Calculated properties

Within LDA, GaSb2BAs4 [P3m1] (on the lattice of GaAl2BAs4) is found to have a calculated E_gap of 0.00 eV.

TiSnS₂Se₂ [Pm] (at a pressure of 2 GPa) was studied in HISS (remark: doubtful), where its calculated E_gap equals 0.24 eV.

Within HSEsol, Ta₂Ge [I4/mmm] is found to have a calculated E_gap of 0.00 eV. In the lab, Ta2Ge (phase not stated) shows a band gap of 0 eV (a metal, no gap).

Within PBEsol+DMFT, BaNiZnBr₆ [P312] is found to have a calculated E_gap of 3.90 eV.

Within HSE12s, InGaNAs [R3m] is found to have a calculated E_gap of 0.00 eV.

Within HSEsol, base-centered orthorhombic (BCO) NiTi is found to have a calculated E_gap of 0.00 eV. Experiment gives NiTi (austenite, Pm-3m) a band gap of 0 eV (metallic, no gap).

Within HSE06, scandium(III) nitride [P4₂/mnm] is found to have a calculated E_gap of 3.21 eV. In experiments on ScN (Fm-3m), the band gap is 0.9 eV.

Ir₃In [I4/mmm] was studied in r2SCAN, where its calculated E_gap equals 0.00 eV.

Within r2SCAN, pyrite palladium diselenide ((001) in-plane biaxial strain of +1.5%) is found to have a calculated E_gap of 0.00 eV. Measurements on unstrained PdSe2 (layered pentagonal, Pbca) find a band gap of 0.49 eV (300 K, photoconductor spectral response).

At₂Br [C2] was studied in rVV10, where its calculated E_gap equals 0.70 eV.

Within HSE06, GaAl₂P₃ [I4̄m2] ((001) in-plane biaxial strain of -1%) is found to have a calculated E_gap of 2.20 eV.

Nb₃CrC₄ [Pm3̄m] ((001) in-plane biaxial strain of +2%) was studied in HISS, where its calculated E_gap equals 0.00 eV.

Pt₄Si [I4/m] was studied in HSE06, where its calculated E_gap equals 0.00 eV.

Within HSE12s, Pd3Hg [I4/mmm] is found to have a calculated E_gap of 0.00 eV.

Within PBEsol, ordered ZrSb₀.₅P₀.₅ [P6₃/mmc] is found to have a calculated E_gap of 0.00 eV.

Within HSE06, ordered Hf₀.₅Ti₀.₅Ge₂ [Amm2] (under biaxial strain of +2.4% in the (001) plane, other dimensions fixed) is found to have a calculated E_gap of 0.00 eV.

ScPt2Zn3 [Cmmm] was studied in r2SCAN, where its calculated E_gap equals 0.00 eV.

Ga₄CN₂O [I4̄2m] (lattice parameters set to Al₄CN₂O values) was studied in HSE06, where its calculated E_gap equals 3.31 eV.

Within r²SCAN+rVV10, 15R-carborundum [R3m] is found to have a calculated E_gap of 2.30 eV. Experiment gives it a band gap of 2.9 eV (15R, indirect).

CsVS₃ [C222₁] was studied in M06-SX, where its calculated E_gap equals 0.52 eV.

Within HSE06, BaSrCdB₂O₆ [Cm] is found to have a calculated E_gap of 4.93 eV.

Within M06-SX, TeO3 [R-3c] (+2% uniaxial strain along [0001]) is found to have a calculated E_gap of 3.24 eV. In experiments on unstrained TeO3 (VF3-type rhombohedral (phase I, beta-TeO3), R-3c), the band gap is 3.25 eV (powder).

strontium disulfide [C2/c] was studied in HSE06, where its calculated E_gap equals 2.51 eV. Experimentally, SrS2 (C2/c) has a band gap of 2.47 eV (nanostructure, diffuse reflectance).

Within HSE06, Mg₈SeSTe₆ [Pm] is found to have a calculated E_gap of 3.25 eV.

dinickel boride [I4/mcm] ((001) in-plane biaxial strain of +2%) was studied in WC, where its calculated E_gap equals 0.00 eV. In experiments on unstrained Ni2B (I4/mcm), the band gap is 0 eV (metallic, no gap).

Rb₃AlGa₂O₆ [C2/m] was studied in PBEsol, where its calculated E_gap equals 3.32 eV.

Within HLE17, K₄H₃F [I4/mmm] (at a pressure of 1.5 GPa) is found to have a calculated E_gap of 5.39 eV.

Within vdW-DF-cx, BaAg₂AuZn [I4mm] is found to have a calculated E_gap of 0.00 eV.

Within HSEsol, ScWN3 [P21/m] is found to have a calculated E_gap of 2.49 eV.

Within r²SCAN-L, YAuCu [I4mm] is found to have a calculated E_gap of 0.00 eV.

BaSr₂Mg [P4/mmm] was studied in PBEsol, where its calculated E_gap equals 0.00 eV.

CuAu-ordered Ga₀.₅Al₀.₅As [P4̄m2] (at a pressure of 4 GPa) was studied in LDA, where its calculated E_gap equals 1.18 eV.